First-principles data

## CoGa2Se4 (I-42m), -1.5% biaxial strain in the (001) plane
r2SCAN meta-GGA results
mean atomic volume: 23 Å³/atom

## Ba4ZnCuO6 (C2/m)
HSE06 hybrid DFT results
calculated bandgap: 2.2 eV

## CuPt-ordered GaAlAs2, -0.75% biaxial strain in the (0001) plane
DFT (PBEsol) results
mean atomic volume: 23 Å³/atom

## Mg3Au2In (P4/mmm)
MACE-MPA-0 (machine-learned potential) results
C44: 27.91 GPa
Voigt-Reuss-Hill Poisson ratio ν_VRH: 0.331
v_L (polycrystal): 3.167 km s⁻¹
shear sound speed (polycrystalline): 1.591 km s⁻¹
Θ_D (elastic): 196.6 K

## TiIrRhIn (I-4m2), -1% biaxial strain in the (001) plane
HSE06 hybrid DFT results
lowest zone-centre optic mode frequency (negative when imaginary): 142.9 cm-1

## Fe3Al (Fm-3m)
DFT (PBEsol) results
DOS within ~0.2 eV of E_F: 0.894 states/eV per atom
mean Fermi speed: 2.378 10⁵ m/s
DOS spin polarization near E_F: -32.17 %
largest on-site spin moment: 2.351 Bohr magnetons
experimental value: ordered moment = 2.14 μB (for Fe, Fe I site)

## CuAgP (F-43m)
r2SCAN meta-GGA results
mean atomic volume: 16 Å³/atom

## L11 CuNi (R-3m)
DFT-LDA results
remark: doubtful
magnetization M: 0.0 μ_B/atom

## MgAs2O6 (P-31m), -2.4% uniaxial strain along [11-20], other dimensions held
TPSS results
E_strain: 7.030 meV atom⁻¹
σ_uniaxial (tensile > 0): -8.684 GPa

## Ag2Te (P63/mmc)
DFT (PBEsol) results
mean atomic volume: 22 Å³/atom
experimental value: Ag2Te (P21/c): volume = 22.58 Å³/atom (295 K, diffraction)

## VPtAl2 (P4/mmm)
r2SCAN-L results
DOS within ~0.2 eV of E_F: 0.622 states/eV per atom
mean Fermi speed: 3.571 10⁵ m/s

## MgCdPd3Si (R3m)
r2SCAN meta-GGA results
DOS within ~0.4 eV of E_F: 0.259 states/eV per atom

## Mg5CdPt4Au2 (I4/mmm), at 5 GPa
HSEsol results
DOS within ~0.4 eV of E_F: 0.198 states/eV per atom

## CGe2Pb2Si3 (C2)
PET-MAD-S 1.6 (machine-learned potential) results
B_0: 75 GPa

## Si-III, +3.6% shear strain between [001] and [110]
DFT-LDA results
E_strain: 4.788 meV atom⁻¹
σ_shear: 2.355 GPa

## TaPdAl (I4mm)
DFT (PBEsol) results
C13: 146.7 GPa
C33: 269.6 GPa
C44: 123.4 GPa
Drude plasma energy ħω_p averaged over directions: 4.040 eV
free-carrier plasma energy in the ab plane: 4.224 eV
bare c-axis plasma frequency ω_p,c: 3.646 eV

## Sr3GeO (Imma), on the lattice of Ba3GeO
DFT (PBEsol) results
remark: without LO-TO splitting
top zone-centre optical mode: 245 cm-1

## Ca3InPd4 (Im-3m)
PET-OMAD-S (machine-learned potential) results
formation energy per atom: -0.6 eV/atom

## Na3Li3TePo2 (Imm2)
r2SCAN meta-GGA results
mass per unit volume: 3.979 g cm⁻³
average nearest-neighbour interatomic distance: 3.033 Å
unit cell dimension a: 5.002 Å
cell length b: 14.99 Å
lattice parameter c: 7.071 Å
average distance between Na and its 4 nearest neighbours: 3.062 Å

## MgHg3Te4 (P-4m2)
DFT (PBEsol) results
mean atomic volume: 34 Å³/atom

## Ba2IrBiO6 (P-1)
r2SCAN meta-GGA results
remark: doubtful
DOS within ~0.2 eV of E_F: 0.323 states/eV per atom
DOS spin polarization near E_F: -99.79 %
largest on-site spin moment: 0.994 Bohr magnetons

## Rb2NaP (P63/mmc)
PET-OMAD-S (machine-learned potential) results
modulus of rigidity (Hill average): 8.87 GPa
VRH-averaged elastic modulus E: 22.29 GPa
C11: 31.62 GPa
C12: 12.51 GPa
C13: 9.85 GPa
C33: 17.25 GPa

## K3NaMoWO8 (P3m1), +1% uniaxial strain along [11-20]
DFT-LDA results
remark: doubtful: the cells may differ in a second way, such as a distortion that only some of them made, so their differences needn't come from the stated change
calculated minimum direct band gap: 4.643 eV

## YCrF6 (R-3), -4.5% biaxial strain in the (0001) plane, other dimensions held
PBE0 results
calculated bandgap: 6.6 eV

## In4NPAs2 (P3m1)
HSE06 hybrid DFT results
DOS within ~0.2 eV of E_F: 0.049 states/eV per atom
modulus of rigidity (Hill average): 28.81 GPa
VRH-averaged elastic modulus E: 75.95 GPa
C11: 104.2 GPa
C12: 54.21 GPa
C13: 42.95 GPa

## Ba3Zn2Sb4 (C2/m)
PBEsol+D3(BJ) results
calculated bandgap: 0.0 eV

## SrAg2PbS4 (I222), on the lattice of SrAg2GeS4
MGGAC results
DOS within ~0.2 eV of E_F: 0.376 states/eV per atom

## ScSe (P6_3mc)
MS-PBEl results
DOS within ~0.2 eV of E_F: 1.648 states/eV per atom
mean Fermi speed: 1.273 10⁵ m/s
relative energy vs. the P63/mmc polymorph: 431.7 meV atom⁻¹

## BaMg3C4N8 (R-3m)
DFT (PBEsol) results
mean high-frequency relative permittivity: 3.517
isotropically averaged refractive index n(λ → ∞): 1.875
linear birefringence (e-ray index minus o-ray index): 0.480

## HfTaIn4 (P4/mmm), -2% biaxial strain in the (001) plane
HISS+SOC results
calculated bandgap: 0.0 eV

## Cu2TiTe3 (Imm2)
HSE06 hybrid DFT results
calculated bandgap: 1.0 eV

## In2Ga2NSb3 (P3m1)
DFT (PBEsol) results
remark: without LO-TO splitting
top zone-centre optical mode: 500 cm-1